formula; symmetry; system; functional; remark; result; experimental value
MnTi4Zr; C2/m; -; r²SCAN; -; "a-axis lattice constant 9.632 Å; unit cell dimension b 4.482 Å; cell parameter along the c axis 5.538 Å; ∠(a, c) of the conventional cell 122.4 degrees"; -
AsCu3S4; I-42m; antimony on the sulfur site, 1-in-16 replacement; r²SCAN; -; "a-axis lattice constant 5.290 Å; cell parameter along the c axis 10.62 Å; ⟨dNN⟩ (dopant site, 4-fold coordination) 2.540 Å; relative change in volume per atom 2.496 %"; -
InMn2Rh3; P4/mmm; -; r²SCAN; -; "a-axis lattice constant 3.096 Å; cell parameter along the c axis 9.295 Å; crystallographic density Dx 9.939 g/cm³; average nearest-neighbour interatomic distance 2.664 Å; mean nearest-neighbour (NN) distance of indium for a coordination number of 14 2.912 Å"; -
AlC2W; P3m1; -; r²SCAN; -; "a-axis lattice constant 3.308 Å; cell parameter along the c axis 5.324 Å"; -
Al2InN4Sc; R-3m; phosphorus on the nitrogen site (site 4 of 5), doped with 12.5% phosphorus; r²SCAN; -; "a-axis lattice constant 3.096 Å; cell parameter along the c axis 62.96 Å; ⟨dNN⟩ (dopant site, 6-fold coordination) 2.514 Å; relative change in volume per atom 7.601 %"; -
orthorhombic CaGeO3 perovskite; -; arsenic on the germanium site, 1-in-8 replacement; r²SCAN; -; "a-axis lattice constant 5.316 Å; unit cell dimension b 7.483 Å; cell parameter along the c axis 5.284 Å; ⟨dNN⟩ (dopant site, 6-fold coordination) 1.908 Å; relative change in volume per atom 1.501 %"; -
Ca3Pd9B2Ge; P-3; La substituting for Ca (12-fold site), 1 in 9; r²SCAN; -; "a-axis lattice constant 5.815 Å; cell parameter along the c axis 8.793 Å; ⟨dNN⟩ (dopant site, 12-fold coordination) 2.973 Å; relative change in volume per atom 0.914 %"; -
As3Ga3InSb; Pm; sulfur on the arsenic site (next to 3 Ga and 1 In), 1-in-12 replacement; r²SCAN; -; "a-axis lattice constant 6.815 Å; unit cell dimension b 4.161 Å; cell parameter along the c axis 7.258 Å; ⟨dNN⟩ (dopant site, 4-fold coordination) 2.585 Å; relative change in volume per atom 0.065 %"; -
O4SiTi; F-43m; niobium on the titanium site, 1-in-4 replacement; r²SCAN; -; "a-axis lattice constant 7.960 Å; ⟨dNN⟩ (dopant site, 4-fold coordination) 1.884 Å; relative change in volume per atom 2.421 %"; -
MgZn5S5Te; P3m1; -; HSE; -; "a-axis lattice constant 3.948 Å; cell parameter along the c axis 19.43 Å"; -
AuGa4Mg23Zn4; P1; -; GGA-PBEsol; -; "a-axis lattice constant 8.315 Å; unit cell dimension b 9.659 Å; cell parameter along the c axis 9.668 Å"; -
FeInTi2; P-1; -; r²SCAN; -; "a-axis lattice constant 3.061 Å; unit cell dimension b 6.368 Å; cell parameter along the c axis 6.989 Å; crystallographic density Dx 6.702 g/cm³; average nearest-neighbour interatomic distance 2.501 Å; mean nearest-neighbour (NN) distance of iron for a coordination number of 9 2.549 Å"; -
Au3Sn2Bi; P21/m; -; GGA-PBEsol; -; "a-axis lattice constant 7.523 Å; unit cell dimension b 4.215 Å; cell parameter along the c axis 9.162 Å; crystallographic density Dx 12.34 g/cm³; average nearest-neighbour interatomic distance 2.833 Å; ∠(a, c) of the conventional cell 106.1 degrees"; -
BiSbSe3; Pmn21; -; r²SCAN+D3(BJ); -; "a-axis lattice constant 4.048 Å; unit cell dimension b 12.05 Å; cell parameter along the c axis 11.53 Å"; -
Ta4Nb3N7; P-6m2; -; r²SCAN; -; "a-axis lattice constant 2.944 Å; cell parameter along the c axis 20.17 Å"; -
D022 Al3Nb; -; palladium on the niobium site, 1-in-9 replacement; r²SCAN; -; "a-axis lattice constant 3.842 Å; cell parameter along the c axis 8.499 Å; ⟨dNN⟩ (dopant site, 12-fold coordination) 2.810 Å; relative change in volume per atom -0.215 %"; -
Pd3Bi2S2; I213; -; r²SCAN; -; a-axis lattice constant 8.390 Å; a = 8.31 Å (cubic, chiral, 300 K, powder XRD)
V2NiSi2; C2/m; Fe substituting for Ni, 1 in 6; r²SCAN; -; "a-axis lattice constant 9.269 Å; unit cell dimension b 3.550 Å; cell parameter along the c axis 8.646 Å; ⟨dNN⟩ (dopant site, 4-fold coordination) 2.197 Å; relative change in volume per atom 0.033 %"; -
Hf5IrGa2; Fmmm; -; r²SCAN; -; "a-axis lattice constant 9.736 Å; unit cell dimension b 9.736 Å; cell parameter along the c axis 12.98 Å"; -
monoclinic Ga2S3; -; manganese on the gallium site (site 1 of 2), 1-in-24 replacement; r²SCAN; -; "a-axis lattice constant 11.29 Å; unit cell dimension b 6.451 Å; cell parameter along the c axis 7.056 Å; ⟨dNN⟩ (dopant site, 4-fold coordination) 2.350 Å; relative change in volume per atom 0.161 %"; -
Mn2FeSn3; Cmmm; Cd substituting for Sn (site 1 of 2), 1 in 18; r²SCAN; -; "a-axis lattice constant 5.538 Å; unit cell dimension b 9.293 Å; cell parameter along the c axis 4.556 Å; ⟨dNN⟩ (dopant site, 6-fold coordination) 2.745 Å; relative change in volume per atom 0.416 %"; -
cubic NZr; -; antimony on the zirconium site, 1-in-16 replacement; r²SCAN; -; "a-axis lattice constant 4.607 Å; ⟨dNN⟩ (dopant site, 6-fold coordination) 2.319 Å; relative change in volume per atom 1.381 %"; -
As3Nb5P5Ta3; P1; -; r²SCAN; -; "a-axis lattice constant 3.379 Å; unit cell dimension b 6.246 Å; cell parameter along the c axis 13.27 Å"; -
Cu3Au-type Pd3Sn; -; gallium on the tin site, 1-in-8 replacement; r²SCAN; -; "a-axis lattice constant 3.988 Å; ⟨dNN⟩ (dopant site, 12-fold coordination) 2.787 Å; relative change in volume per atom -1.079 %"; -
Cl3FrTl; Fm-3m; tin on the thallium site (site 1 of 2), 1-in-8 replacement; r²SCAN; -; "a-axis lattice constant 11.21 Å; ⟨dNN⟩ (dopant site, 6-fold coordination) 2.495 Å; relative change in volume per atom -0.177 %"; -
L12 MnNi3; Pm-3m; zinc on the manganese site, 1-in-8 replacement; r²SCAN; -; "a-axis lattice constant 3.545 Å; ⟨dNN⟩ (dopant site, 12-fold coordination) 2.503 Å; relative change in volume per atom -0.280 %"; -
HfTiZn2; Fm-3m; mercury on the zinc site, 1-in-16 replacement; r²SCAN; -; "a-axis lattice constant 6.439 Å; ⟨dNN⟩ (dopant site, 8-fold coordination) 2.853 Å; relative change in volume per atom 1.381 %"; -
Pb5S5Se2Sn2; Cm; bismuth on the lead site (site 1 of 5), 1-in-15 replacement; r²SCAN; -; "a-axis lattice constant 7.352 Å; unit cell dimension b 4.192 Å; cell parameter along the c axis 24.56 Å; ⟨dNN⟩ (dopant site, 6-fold coordination) 2.934 Å; relative change in volume per atom 0.172 %"; -
Al3Cu3Ir2; P3m1; -; r²SCAN; -; "a-axis lattice constant 4.161 Å; cell parameter along the c axis 7.620 Å; crystallographic density Dx 9.533 g/cm³; average nearest-neighbour interatomic distance 2.467 Å; separation of the closest pair of atoms 2.404 Å"; -
MgMn5O8; I-4m2; -; r²SCAN; not the ground state; "a-axis lattice constant 5.763 Å; cell parameter along the c axis 9.369 Å"; -
GaIn6Sn2; C2/m; -; r²SCAN; -; "a-axis lattice constant 12.93 Å; unit cell dimension b 3.490 Å; cell parameter along the c axis 10.60 Å"; -
Sn2SSe2Te; C2/m; Sb substituting for Te, 1 in 4; r²SCAN; -; "a-axis lattice constant 13.01 Å; unit cell dimension b 7.848 Å; cell parameter along the c axis 7.750 Å; ⟨dNN⟩ (dopant site, 3-fold coordination) 2.898 Å; relative change in volume per atom -0.124 %"; -